Simulation summary

Sc3Bi2Te (P-3m1) | HSE | mean atomic volume: 26.3 Å³/atom
YScAu$_2$Cd$_2$ (No. 99), 4/4 SL | PET-OMat-S (machine-learned potential) | mean atomic volume: 21.5 Å³/atom
V$_6$PdPt (No. 115), 2/2 SL | GAM | mean atomic volume: 14.0 Å³/atom
La$_2$NiPtGe$_4$ (No. 12), 2/2 SL | SevenNet-l3i5 (machine-learned potential) | mean atomic volume: 20.6 Å³/atom
PtAuAl (No. 65), 1/1 SL | vdW-DF-cx | mean atomic volume: 15.4 Å³/atom
CuF$_2$ (copper(II) fluoride) (No. 136) | PET-OMat-S (machine-learned potential) | mean atomic volume: 11.6 Å³/atom; vs experimental value: CuF2 (P21/c): volume 11.57 Å³/atom (diffraction)
V$_2$CoIrNi$_2$Si$_6$ (No. 6), 1/1 SL | HSE | mean atomic volume: 13.5 Å³/atom
ordered Ir$_2$Si$_{0.5}$Ge$_{0.5}$ (No. 14), 2/2 SL | PET-OMat-S (machine-learned potential) | mean atomic volume: 14.2 Å³/atom
Ca$_2$Sn$_4$Se$_3$S$_3$ (No. 13), 2/2 SL | HSE | mean atomic volume: 25.9 Å³/atom
BSiGeAs (No. 81), 2/2 SL | HSE | mean atomic volume: 16.9 Å³/atom
SmOBr (samarium oxybromide) (No. 129) | r²SCAN+D3(BJ) | mean atomic volume: 20.1 Å³/atom; vs experimental value: volume 20.50 Å³/atom (diffraction)
Ti2TaVN2 (P4mm) | r²SCAN | mean atomic volume: 11.9 Å³/atom
YGaSiGe (No. 123), 1/1 SL | r²SCAN | mean atomic volume: 19.0 Å³/atom
VSb (vanadium antimonide) (No. 191) | r²SCAN | mean atomic volume: 19.4 Å³/atom
HfTaW$_2$Si$_2$ (No. 42) | GGA-PBEsol | mean atomic volume: 15.4 Å³/atom
SrFeCoP$_2$ (No. 119) | HSE03 | mean atomic volume: 16.0 Å³/atom
D019 WIr$_3$ | r²SCAN | mean atomic volume: 14.5 Å³/atom; vs experimental value: volume 14.35 Å³/atom (diffraction)
Y3PSbAs (Pmmn), 2 + 2 superlattice | DFT-LDA | mean atomic volume: 24.0 Å³/atom
Ti$_2$GaC (No. 160) | SevenNet-0 (machine-learned potential) | mean atomic volume: 13.8 Å³/atom
LuKF4 (P4/mmm) | DFT-LDA | mean atomic volume: 13.8 Å³/atom
Ba$_2$Ca$_2$Mg$_3$Cd (No. 35), 2/2 SL | HSE | mean atomic volume: 35.8 Å³/atom
WFePt$_2$ (No. 123) | PET-OMat-S (machine-learned potential) | mean atomic volume: 14.8 Å³/atom
K$_2$Ga$_2$O$_2$TeS (No. 25), 3/3 SL | GGA-PBEsol | mean atomic volume: 22.7 Å³/atom
MnMoCo2Ni4 (P4/mmm), 1 + 1 superlattice | SCAN+rVV10 (remark: doubtful) | mean atomic volume: 11.2 Å³/atom
Pt2Cu3Au3 (P2/c), 2 + 2 superlattice | GGA-PBEsol | mean atomic volume: 14.5 Å³/atom
MgAt2 (I-42d) | PET-MAD-S 1.6 (machine-learned potential) (remark: doubtful: it relaxed to a cell whose proportions differ from the given one's by over 8%) | mean atomic volume: 43.9 Å³/atom
Au4In4SnBi (P3m1), 1 + 1 superlattice | SevenNet-l3i5 (machine-learned potential) | mean atomic volume: 25.8 Å³/atom
Pt$_2$Mg$_3$Ag$_3$ (No. 166), 1/1 SL | PET-OMat-S (machine-learned potential) | mean atomic volume: 17.1 Å³/atom
InTe (indium monotelluride) (No. 194) | WC | mean atomic volume: 29.4 Å³/atom; vs experimental value: InTe (Fm-3m): volume 29.22 Å³/atom (diffraction)
LaZnAlGaGe (No. 99), 1/1 SL | PET-OMat-S (machine-learned potential) | mean atomic volume: 20.4 Å³/atom
MoPt2-type WPt$_2$ | PET-MAD-S 1.6 (machine-learned potential) | mean atomic volume: 15.2 Å³/atom
HfZrCN (No. 164), 4/4 SL | GGA-PBEsol | mean atomic volume: 12.0 Å³/atom